Calculated properties

When a freestanding sheet of PtSSe (C2/m) (3-layer slab) is calculated with rVV10, the electron affinity (EA) is 4.99 eV.

We ran r2SCAN+D3(BJ) on the (010) surface of Mg2CdZnSe4 (Cm) (6.3 Å film) and found that its electron affinity (EA) is 3.40 eV.

When the (10-10) surface of Sc2HfZn6 (P6/mmm) (6.4 Å film) is calculated with DFT-PBEsol, the electron work function is 4.28 eV.

We ran DFT-r2SCAN on WCo2Pt (Cmcm) (remark: doubtful: a missing or small moment may come from starting with too little spin, or none) and found that its ΔH_mix relative to WCo₃ (P63/mmc) and WPt₃ (P63/mmc) is -11.00 meV atom⁻¹.

When a neutral Mo vacancy (site 2 of 3) in Nb6Mo5Al (C2/m) (24-atom cell, from the pure elements) is calculated with DFT-HSE06 (remark: doubtful: it includes the strain energy of another functional's geometry), the formation energy E_f is 3.27 eV.

We ran DFT-r2SCAN on the neutral Va_{N} defect in CrTi₃C₃N (Cm) (32-atom supercell, elemental reference states) (remark: doubtful: it includes the strain energy of another functional's geometry) and found that its formation energy E_f is 2.70 eV.

We ran DFT-r2SCAN on the Re_{Hf} defect in B1 HfN (1-in-16 replacement) and found that its ΔE_sub is 4.85 eV.

When the neutral Va_{As} defect (site 1 of 2) in In₃As₂Sb (P6₃mc) (36-atom supercell, elemental reference states) is calculated with PET-OMat-S (machine-learned potential), the formation energy E_f is 2.00 eV.

When the Si_{P} defect (next to 5 Nb and 1 Ta) in Ta₂Nb₄As₃P₃ (Cm) (1-in-9 replacement) is calculated with DFT-r2SCAN, the electronic DOS in a window of about ±0.4 eV centered on the Fermi energy is 0.273 states/eV per atom.

We ran rVV10 on a freestanding sheet of BiSeBr (P3m1) (1 monolayer) and found that its hole conductivity effective mass (directional harmonic mean) is 0.969 m0.

When a (100) slab of LaPtAuSi₂ (P4/nmm) (8.6 Å thick film) is calculated with DFT-HSE06, the electron work function is 4.18 eV.

When InAl₇N₈ (Cm) is calculated with DFT-HSE06, the calculated widest gap in the density of states around EF is 4.555 eV and the calculated HOMO-LUMO energy gap ΔEHL is 4.555 eV.

When the neutral Co_{Hf} defect in HfCo₄Al₃ (P4/mmm) (calculated in a cell of 32 atoms) is calculated with DFT-PBEsol, the electronic DOS in a window of about ±0.4 eV centered on the Fermi energy is 0.660 states/eV per atom, the spin polarisation near the Fermi level is -1.58 % and the largest local magnetic moment (spin contribution) is 1.471 μB.

When a (10-10) slab of Sc₂SiTe (R-3m) (6.8 Å thick film) is calculated with PET-MAD-S 1.6 (machine-learned potential), the surface energy γ is 1.01 J/m^2.

We ran DFT-PBEsol on VNi₂ (C2/m) and found that its cell volume per atom is 11.0 Å3/atom. Experiment gives VNi2 (Immm) a volume of 11.57 Å³/atom (diffraction).

When a (100) film of PdAg4Sn (about 9 Å thick (on the ordered crystal's own axes), with Cu for the outermost Ag) is calculated with DFT-r2SCAN, the electron work function is 4.68 eV.

When a (110) slab of Sc₂In₃ (P4/m) (10.0 Å thick film) is calculated with DFT-HSE06 (remark: doubtful: it includes the strain energy of another functional's geometry), the surface energy γ is 1.33 J/m^2.

We ran DFT-PBEsol on SnSi₁₁ (Pm) and found that its a-axis length is 6.762 angstrom, its b is 3.907 angstrom and its lattice parameter c is 9.566 angstrom.

When the N_{O} defect in SrScPO (Pmc2₁) (1-in-8 replacement) is calculated with GAM, the calculated widest gap in the density of states around EF is 1.522 eV and the calculated HOMO-LUMO energy gap ΔEHL is 0.000 eV.

We ran DFT-PBEsol on Ti substituting for Mn in MnFePt3Ni3 (P-4m2) (1 in 4) and found that its electronic DOS in a window of about ±0.4 eV centered on the Fermi energy is 0.774 states/eV per atom, its spin polarisation near the Fermi level is -18.57 %, its total spin magnetic moment of the cell is 34.22 μB and its largest local magnetic moment (spin contribution) is 3.640 μB.

When HfCu₃ (Pmmn) is calculated with DFT-r2SCAN, the a-axis length is 4.399 angstrom, the b is 5.586 angstrom, the lattice parameter c is 4.518 angstrom, the ρ is 11.04 g/cm^3, the avg. NN distance rNN is 2.544 angstrom and the Cu–neighbour distance averaged over the 12 closest atoms is 2.696 angstrom.

We ran MACE-MPA-0 (machine-learned potential) on Ta2Nb2Ru (C2/m) and found that its ΔH_mix relative to Nb₄Ru (R-3m) and Ta₄Ru (R-3m) is -48.60 meV atom⁻¹.

We ran DFT-r2SCAN on a (010) slab of Be₂CdSe₃ (Fdd2) (11.6 Å thick film) and found that its calculated band gap Eg is 2.87 eV.

We ran DFT-PBEsol on a (11-20) slab of InAlAs₂ (P3m1) (8.3 Å thick film) and found that its E_vac − E_VBM is 5.31 eV.